First-principles data

compound	space group	system	method	mean atomic volume [Å³ per atom]	experimental value
NaKTe	F-43m, No. 216	-	AM05	40	NaKTe (Pnma): volume = 33.78 Å³/atom (diffraction)
ZnIn4P4S	R3m	-	r²SCAN+SOC	25	-
Mg5ZnTe6	P-31m, No. 162	ε_[0001] = -2%, uniaxial	PET-MAD-S 1.6 (machine-learned potential)	26	-
Ta3Al5	Cmmm, No. 65	-	SevenNet-0 (machine-learned potential)	16	-
V5Al	Cmmm, No. 65	P = 10 GPa	rMS-RPBEl	13	-
Zr2Ir3In2	R-3m, No. 166	-	SevenNet-l3i5 (machine-learned potential)	20	-
dicesium hexachloroplutonate (Cs2PuCl6)	P-3m1, No. 164	+2.4% (11-20) biaxial strain	PET-OMat-S (machine-learned potential)	37	unstrained Cs2PuCl6 (P-3m1): volume = 32.26 Å³/atom (diffraction)
Sc6O	P-31m	at 2 GPa	HSE	21	-
Li2LaAlO4	I-42m, No. 121	+2.4% (110) biaxial strain	GGA-PBEsol	11	-
CdSiBi2	I-42d, No. 122	-	r²SCAN	34	-
Ge3C	P-4m2, No. 115	-	GGA-PBEsol	17	-
zircon-type calcium chromate	-	-	PET-OMAD-S (machine-learned potential)	13	volume = 13.89 Å³/atom (diffraction)
hafnium monosulfide (HfS)	I4_1md, No. 109	-1% (001) biaxial strain	HSE	17	-
4H-silicon carbide	P6_3mc, No. 186	-	SCAN+rVV10	10	SiC (27-layer polytype, R3m): volume = 10.34 Å³/atom (diffraction)
TeSe3O8	Ama2	-2% uniaxial strain along [010]	SCAN+rVV10	15	-
LuCuO2	R-3m, No. 166	+1% (10-10) biaxial strain	BLYP	16	-
Ni2Cu2Sn	I4mm, No. 107	-	vdW-DF-cx	13	-
Ag5Ge	Amm2, No. 38	-	HSE	18	-
Ca3LaFe4C4	I4mm, No. 107	-	HSEsol	16	-
ScInTe2	Cm, No. 8	-	HSE	31	-
Pb3Hg2Se3Te2	Cm	-	GGA-PBEsol	28	-
La2AgCu	Fm-3m, No. 225	-	BEEF-vdW	27	-
HfTeSe	C2/m	-	DFT-LDA	26	-
C2F6S	P21/m	at 4 GPa	r²SCAN+D3(BJ)	11	-
As4SiS8	F-43m, No. 216	P = 2 GPa	r²SCAN	21	-
Sr3SbBr3	Pm-3m, No. 221	-	HISS	38	-
CuAu-I-type MnPd	-	ε_[110] = -1.5%, uniaxial	r²SCAN	15	unstrained MnPd (P4/mmm): volume = 14.84 Å³/atom (diffraction)
ZrTa3Ge2	I4mm, No. 107	-	r²SCAN	18	-
Ca2PdZn2	C2/m, No. 12	-	GGA-PBEsol	21	-
Zr4AgAl3	I4/mmm, No. 139	-	r²SCAN	19	-
FrCs3I4	Cmmm, No. 65	-	GGA-PBEsol	57	-
Cd2MgS2Te	P3m1, No. 156	-	r²SCAN	28	-